{"formula": "La3Ru", "sg": "Pnma, No. 62", "case": "zirconium substitutional on lanthanum (ZrLa) (site 1 of 2), 4.17% Zr-doped", "xc": "DFT (r2SCAN)", "electronic density of states near the Fermi level (within about 0.4 eV) [states/eV per atom]": 1.107}
{"formula": "LiSrCrF6", "sg": "P312, No. 149", "case": "neutral fluorine vacancy (VF), supercell of 27 atoms", "xc": "PBEsol+DMFT", "largest long-lived d-shell local moment in the paramagnetic state [μB]": 3.903, "maximum instantaneous local moment of a d shell [μB]": 3.938}
{"formula": "Co5Ga4Al", "sg": "P4/mmm, No. 123", "case": "(101) surface, slab thickness = 8.3 Å", "xc": "PBEsol+DMFT", "largest long-lived d-shell local moment in the paramagnetic state [μB]": 1.063, "maximum instantaneous local moment of a d shell [μB]": 1.625, "quasiparticle mass renormalisation": 2.462}
{"formula": "reidite (zirconium orthosilicate)", "sg": "I41/a, No. 88", "xc": "r2SCANh", "theoretical width of the largest electronic gap close to EF [eV]": 5.723, "theoretical ε(lowest unoccupied) − ε(highest occupied) [eV]": 5.723, "experiment": "ZrSiO4 (I41/amd): band gap = 7.1 eV (estimate from synchrotron-excited luminescence spectra)"}
{"formula": "Sc4STe5", "sg": "P-1", "case": "Se substituting for Te (site 1 of 3), 1 in 15", "xc": "hybrid DFT (HSE06)", "electronic density of states near the Fermi level (within about 0.4 eV) [states/eV per atom]": 0.119}
{"formula": "NbMoS2Se2", "sg": "Imm2, No. 44", "xc": "SCAN+rVV10", "electronic density of states near the Fermi level (within about 0.4 eV) [states/eV per atom]": 0.347}
{"formula": "YMnAu4", "sg": "P4/mmm, No. 123", "case": "(110) surface, slab thickness = 7.5 Å", "xc": "hybrid DFT (HSE06)", "WF [eV]": 4.02}
{"formula": "Ca7Sn2GeN2", "sg": "Cmmm, No. 65", "case": "neutral calcium vacancy (VCa) (site 2 of 4), supercell of 24 atoms", "xc": "DFT (r2SCAN)", "electronic density of states near the Fermi level (within about 0.4 eV) [states/eV per atom]": 0.330}
{"formula": "In3Ga4AsSb6", "sg": "Cm, No. 8", "case": "neutral indium vacancy (VIn) (site 1 of 3), 42-atom cell, μi = μi(pure element)", "xc": "DFT (PBEsol)", "E_form [eV]": 1.37}
{"formula": "ScIn2AlN4", "sg": "R3m", "case": "(11-20) surface, 6.3 Å film", "xc": "hybrid DFT (HSE06)", "electron affinity [eV]": 4.38}
{"formula": "Lu2Ni2In", "sg": "P4/mbm", "case": "(100) surface, 10.8 Å film", "xc": "hybrid DFT (HSE06)", "remark": "doubtful", "electronic density of states near the Fermi level (within about 0.2 eV) [states/eV per atom]": 0.409}
{"formula": "Pt3TeS2Se3", "sg": "Cm, No. 8", "case": "neutral sulfur vacancy (VS) (site 2 of 2), supercell of 27 atoms", "xc": "r2SCAN+D3(BJ)", "electronic density of states near the Fermi level (within about 0.4 eV) [states/eV per atom]": 0.263}